First-principles data

| formula | symmetry | case | theory | average volume per atom [Å³ per atom] | expt. |
|---|---|---|---|---|---|
| PbSn₃CaS₅ | Imm2 | - | PET-MAD-S 1.6 (machine-learned potential) | 25.0 | - |
| Na₄K₃RbS₄ | I4mm | - | MS0 | 26.1 | - |
| Al₃Cd₂Sr | P6/mmm | - | PET-OMAD-S (machine-learned potential) | 22.0 | - |
| Ni₂AuPtSi₂ | P3m1 | - | PET-OMat-S (machine-learned potential) | 14.2 | - |
| BiInAg₂Cl₆ | R3 | - | DFT-PBEsol | 27.1 | - |
| ordered Mg₀.₅Hg₀.₅S | I4₁/amd | - | BEEF-vdW | 20.6 | - |
| Ga₄HgZnPd₂La₂ | C222 | - | DFT-PBEsol | 19.7 | - |
| PdPt₃ | I4/mmm | biaxial ε_∥ = +1.5%, (001) plane | AM05 | 14.9 | - |
| YAgSe2 | P3m1 | - | DFT (r2SCAN) | 26.4 | - |
| PtNiCu6 | P4/mmm | - | MACE-MPA-0 (machine-learned potential) | 12.4 | - |
| FeOsP₄ | P2/m | - | hybrid DFT (HSE06) | 13.5 | - |
| Al₃TaW₂ | Cmmm | - | DFT-PBEsol | 15.5 | - |
| AlRh₅ | P4/mmm | - | DFT (r2SCAN) | 13.6 | - |
| CuNiMg₂ | Fm-3m | - | PET-OMat-S (machine-learned potential) | 14.7 | - |
| TaNb₂ | C2/m | - | TM | 17.8 | - |
| tetragonal barium peroxide | I4/mmm | - | DFT (LDA) | 15.5 | volume = 16.52 Å³/atom (diffraction) |
| Ti₃C₂V | P6₃/mmc | - | HISS | 12.1 | - |
| AlBP₂ | Pmn2₁ | uniaxial [100] strain of +1.5% | DFT (r2SCAN) | 15.9 | - |
| NaCaAt3 | P63/mmc | at 2 GPa | LAK | 43.6 | - |
| wolframite InTaO4 | P2/c | -1% uniaxial strain along [010] | PET-MAD-S 1.6 (machine-learned potential) | 12.0 | unstrained InTaO4 (P2/c): volume = 11.98 Å³/atom (diffraction) |
| CrCaOSe | Pmn2₁ | - | HISS | 19.4 | - |
| In₄BAs₅ | Imm2 | - | SG4 | 24.6 | - |
| InMgTlCl₆ | P312 | - | PET-OMat-S (machine-learned potential) | 30.4 | - |
| TaTiN₂ | P-3m1 | - | DFT-PBEsol | 10.2 | - |